Computed values

| Compound | Symmetry | Functional | Remark | Volume per atom [A^3/atom] | measured |
|---|---|---|---|---|---|
| tetragonal Ga1 Na1 S2 | I-42d, #122 | GGA-PBEsol | - | 22.8 | - |
| cubic Ag1 Br6 In1 Rb2 | Fm-3m, #225 | GGA-PBEsol | - | 32.0 | - |
| PtNiAl3 | P3m1 | GGA-PBEsol | - | 14.8 | - |
| tetragonal Hg1 Te2 Zn1 | P-4m2, #115 | PET-OMat-S (machine-learned potential) | - | 33.1 | - |
| tetragonal Bi1 Nb1 O8 Si2 | I-4m2, #119 | GGA-PBE | - | 11.9 | - |
| 2H-barium manganite | P6<sub>3</sub>/mmc, #194 | GGA-PBE | not the ground state | 14.1 | volume 13.54 Å³/atom (diffraction) |
| orthorhombic Ir3 Pt1 | Pmmn, #59 | PET-OMAD-S (machine-learned potential) | - | 14.3 | - |
| tetragonal PZO | P4mm, #99 | SevenNet-0 (machine-learned potential) | - | 15.2 | PbZrO3 (Pbam): volume 14.27 Å³/atom (100 K, diffraction) |
| monoclinic Mo1 S2 Se2 W1 | Pm, #6 | r2SCAN+D3(BJ) | - | 19.3 | - |
| orthorhombic Hf1 Ir2 O8 W1 | Pmmm, #47 | MACE-MPA-0 (machine-learned potential) | - | 11.8 | - |
| hexagonal Si1 Sn1 | P6<sub>3</sub>/mmc, #194 | GGA-PBEsol | - | 26.8 | - |
| MgCdZn2O4 | Pm | GGA-PBEsol | - | 12.8 | - |
| orthorhombic Cs2 Pt3 Se4 | Fmmm, #69 | rev-vdW-DF2 | - | 29.4 | - |
| tetragonal Al1 As3 In2 | I-4m2, #119 | MACE-MPA-0 (machine-learned potential) | - | 27.4 | - |
| monoclinic Te4 Ti1 Zr1 | P2/m, #10 | PBE+D3(BJ) | - | 26.8 | - |
| orthorhombic Mg1 O2 Zn1 | Pmc2<sub>1</sub>, #26 | MACE-MPA-0 (machine-learned potential) | - | 12.2 | - |
| CdZn2Se3 | Imm2 | Stillinger-Weber (force field) | - | 24.3 | - |
| cubic Ge7 Si1 | P-43m, #215 | PET-MAD-S 1.6 (machine-learned potential) | - | 22.5 | - |
| rhombohedral C2 Si1 W1 | R3m, #160 | GGA-PBEsol | - | 11.5 | - |
| rhombohedral Al1 O3 V1 | R-3, #148 | GGA-PBEsol | - | 9.2 | - |
| TiMo | Cmmm | PET-OMat-S (machine-learned potential) | - | 15.9 | - |
| Pb2Si3C5 | C2 | PET-OMat-S (machine-learned potential) | - | 13.2 | - |
| tetragonal Sn1 Te1 Zr1 | P4/nmm, #129 | GGA-PBE | - | 24.5 | - |
| monoclinic O8 Ta2 Ti1 V1 | Cm, #8 | SevenNet-l3i5 (machine-learned potential) | - | 13.5 | - |
| vacancy-ordered double perovskite Cs2SnCl6 | Fm-3m | GGA-PBEsol | - | 30.8 | volume 30.77 Å³/atom (diffraction) |
| wurtzite GaN | P63mc | GGA-PBE | - | 11.8 | volume 11.52 Å³/atom (diffraction) |
| monoclinic Mg2 O3 Zn1 | C2/m, #12 | PET-OMAD-S (machine-learned potential) | - | 9.5 | - |
| tetragonal Al1 Ge1 Na1 | P4/nmm, #129 | PET-MAD-S 1.6 (machine-learned potential) | - | 20.9 | volume 21.46 Å³/atom (diffraction) |
| tetragonal C2 Ge5 Si1 | P-42m, #111 | PET-OMat-S (machine-learned potential) | - | 17.1 | - |
| tetragonal Cu1 Ir2 | I4/mcm, #140 | GGA-PBEsol | - | 13.5 | - |
| monoclinic Ba1 S2 Sn1 | P2<sub>1</sub>/c, #14 | r²SCAN | - | 29.6 | volume 28.57 Å³/atom (diffraction) |
| hexagonal molybdenum monocarbide | P6<sub>3</sub>/mmc, #194 | GGA-PBEsol | - | 10.2 | - |